cubic BAs (F-43m), on the r2SCAN structure
functional: r2SCAN0
calculated energy band gap: 2.58 eV
lab value: band gap = 1.8 eV (approximate value)

C15 ytterbium dialuminide
functional: BEEF-vdW, with its ensemble's spread
formation energy per atom: -0.40 eV/atom

L12 Pt3Lu (Pm-3m)
functional: BLYP
unit-cell parameter a: 4.164 Å
lab value: a = 4.027 Å (X-ray powder diffraction)

LiAlSi2O6 (C2/c)
functional: MS2
unit-cell parameter a: 9.493 Å
b lattice parameter: 8.364 Å
cell parameter along the c axis: 5.213 Å
interaxial angle β: 110.42 deg
lab value: a = 9.465, b = 8.393, c = 5.219 Å (single crystal, single-crystal XRD at ambient pressure, on the paper's own axes)

orthorhombic Ba3P3O10Cl (Pca21)
functional: HSEsol
unit-cell parameter a: 14.140 Å
b lattice parameter: 5.549 Å
cell parameter along the c axis: 14.083 Å
lab value: a = 14.277, b = 5.597, c = 14.159 Å (293 K, diffraction, on the paper's own axes)

ZrPt (Cmcm)
functional: DFT-HSE06
volume per atom: 18.9 Å3/atom
lab value: ZrPt (Pm-3m): volume = 18.13 Å³/atom (diffraction)

Sc5Si3 (P63/mcm)
functional: r2SCANh
volume per atom: 19.6 Å3/atom

thortveitite-type manganous pyrophosphate
functional: revPBE
volume per atom: 12.2 Å3/atom
lab value: volume = 11.45 Å³/atom (diffraction)

cubic MnRu2Ge (Fm-3m)
functional: RPBE
volume per atom: 13.8 Å3/atom

alpha-CoI2 (P-3m1)
functional: RPBE
remark: it relaxed far from the starting structure
volume per atom: 41.5 Å3/atom

cubic PdMn (Pm-3m)
functional: revTPSS
spin moment of manganese: 3.79 μ_B
lab value: PdMn (CuAuI type, P4/mmm): ordered moment = 4.4 μB (for Mn, 298 K, neutron diffraction)

NaI (Fm-3m)
functional: r2SCAN+rVV10
compression modulus: 19 GPa
lab value: bulk modulus = 14.5 GPa

Ir2S3 (Pbcn)
functional: PET-OMATPES (a learned potential that was trained on r2SCAN), at its own relaxed structure and not DFT's
volume per atom: 15.9 Å3/atom

tetragonal K2CeP2O8 (I41/amd)
functional: DFT (LDA)
calculated Eg (direct): 1.74 eV
lab value: K2CeP2O8 (P21/c): band gap = 2.46 eV (optical absorption)

orthorhombic CdCs2Ge3S8 (P212121)
functional: SCAN
calculated Eg (direct): 2.68 eV
lab value: band gap = 3.38 eV (orthorhombic)

YAB (yttrium aluminum borate)
functional: vdW-DF-cx
unit-cell parameter a: 9.328 Å
cell parameter along the c axis: 7.218 Å
lab value: a = 9.295, c = 7.243 Å (huntite type, single crystal, X-ray diffraction)

MnSn2 (I4/mcm)
functional: r2SCAN0
net magnetic moment μ: 1.25 μB per atom

α-cobalt (P63/mmc)
functional: r2SCANh
net magnetic moment μ: 1.83 μB per atom
lab value: saturation moment per atom = 1.72 μB (extrapolated to 0 K)

monoclinic Pb7O7BBr3 (C2/c)
functional: HSE06+D3
calculated Eg (direct): 2.73 eV

FeSi-type AlPt
functional: optB88-vdW
volume per atom: 14.9 Å3/atom

monoclinic CrP4 (chromium tetraphosphide) (C2/c)
functional: OFR2
volume per atom: 14.8 Å3/atom

ScCo2 (Fd-3m)
functional: DFT-r2SCAN
atomisation energy per atom: 4.77 eV/atom

cubic perovskite TlMnCl3 (Pm-3m)
functional: r2SCAN, corrected for spin-orbit coupling
calculated energy band gap: 3.44 eV

orthorhombic CrOCl (chromium(III) oxychloride) (Pmmn)
functional: r2SCAN, Reuss's bound, as under hydrostatic pressure
compression modulus: 15 GPa
lab value: bulk modulus = 29 GPa (orthorhombic FeOCl-type layered ambient phase, single crystal, single-crystal x-ray diffraction in diamond anvil cell)

scheelite-type lead(II) tungstate (I41/a)
functional: r2SCAN+rVV10
calculated energy band gap: 3.54 eV
lab value: band gap = 4.7 eV (thermoluminescence and photocurrent)

cubic Laves phase V2Hf
functional: vdW-DF3-opt2
volume per atom: 15.8 Å3/atom
lab value: volume = 16.54 Å³/atom (diffraction)

half-Heusler TiNiSn (F-43m)
functional: r2SCAN, corrected for spin-orbit coupling
formation energy per atom: -0.58 eV/atom

InVO4 (Cmcm)
functional: vdW-DF-cx
volume per atom: 13.5 Å3/atom
lab value: volume = 13.53 Å³/atom (diffraction)

beta-GaNi
functional: PBE0
unit-cell parameter a: 2.882 Å
lab value: a = 2.87 Å (B2)

orthorhombic ZnHo2BaO5 (Pnma)
functional: RPBE
static dielectric constant ε0: 25.9
lab value: static permittivity = 17.2 (ceramic, at 9.8 GHz)

wurtzite copper(I) hydride
functional: DFT-r2SCAN
isotropic shear modulus: 36.9 GPa
aggregate Young's modulus: 100 GPa
elastic tensor component C12: 93.4 GPa
elastic tensor component C13: 95.6 GPa
elastic tensor component C33: 169 GPa
elastic tensor component C44: 37.7 GPa

rhombohedral Al2Li3 (R-3m)
functional: BEEF-vdW
unit-cell parameter a: 4.443 Å
cell parameter along the c axis: 13.975 Å
lab value: a = 4.482, c = 14.18 Å (powder X-ray diffraction)